Calculations on Bi2Sn2Se5 (P-3m1) with the study of doping limits (r²SCAN+rVV10, against HSE06's band edges) yield a n-type doping limit below the conduction-band bottom of 0.16 eV and a p-type doping limit above the valence-band top of 0.23 eV.

With the study of doping limits (r²SCAN, against HSE06's band edges), we obtain for Cu4 P10 Sn1 (R3m) a n-type doping limit below the conduction-band bottom of -0.68 eV and a p-type doping limit above the valence-band top of 0.10 eV.

Calculations on Hf3 O1 (R-3c) with DFT (r2SCAN) yield a formation energy of -1.46 eV/atom.

With DFT (r2SCAN), we obtain for the (201) surface of TlIn3S5 (C2/m) a surface energy of 0.31 J/m2.

Calculations on Al1 Os3 Si2 (P4/mmm) with DFT (r2SCAN) yield a shear modulus of 126 GPa and a Young's modulus of 330 GPa.

Calculations on La4 Te3 Zn1 (Pm-3m) with r²SCAN+rVV10 yield a formation energy of -1.43 eV/atom.

With r²SCAN+rVV10, we obtain for Ba3 Ge2 Zn1 (P21/c) a bulk modulus of 26 GPa.

Calculations on Ba1 Ni1 Si2 (Cmcm) with DFT (r2SCAN) yield a density of 5.13 g/cm³, an energy above competing phases of 200 meV/atom, a cohesive energy of 4.38 eV/atom and a states at Fermi level of 0.62 per eV per atom.

With DFT (r2SCAN), we obtain for γ-cuprous bromide (F-43m) a formation energy of -0.33 eV/atom. Experiment gives CuBr (F-43m) a formation enthalpy of -105 kJ/mol (single crystal, 298.15 K).

With r²SCAN+rVV10, we obtain for I2 La2 N1 (R-3m) (remark: the magnetic order is undecided) a magnetic moment of 0.04 μB/atom.

With DFT (r2SCAN), we obtain for the (103) facet of HfO2 (hafnium dioxide) (P42/nmc) a surface energy of 1.35 J/m2.

With DFT (r2SCAN), we obtain for the (103) surface of YAgSb2 (P4/nmm) a surface energy of 0.73 J/m2.

Calculations on Cl6 Gd1 Na2 Tl1 (P21) with an estimate of Ce³⁺'s light (r²SCAN+U ΔSCF and a learned potential's force constants, scaled to measurement) yield an estimated energy of Ce³⁺'s 5d-4f emission of 3.49 eV.

Calculations on the (031) facet of Ge5 Y3 (Fdd2) with RPBE yield an adsorption energy of whole N2 in RPBE of -0.23 eV.

With DFT (r2SCAN), we obtain for the (101) facet of TiNiSi-type LaPtSn (remark: on (101), with the saddle 0.92 eV below the gas) a barrier to splitting gaseous H2O in r2SCAN of 0.00 eV.

Calculations on Ga3 Gd1 (P63/mmc) with DFT (r2SCAN) yield a bulk modulus of 76 GPa.